CsVP2S7 (C2): calculated and measured properties

Volume
- calculated, HSE06 hybrid DFT: 26.9 Å³/atom
- calculated, DFT (PBE): 27.64 Å³/atom
- calculated, DFT (PBEsol): 24.92 Å³/atom
- calculated, r2SCAN meta-GGA: 26.13 Å³/atom
- calculated, PET-OMat-S (machine-learned potential): 27.59 Å³/atom
- experiment: 24.78 Å³/atom (293 K, diffraction)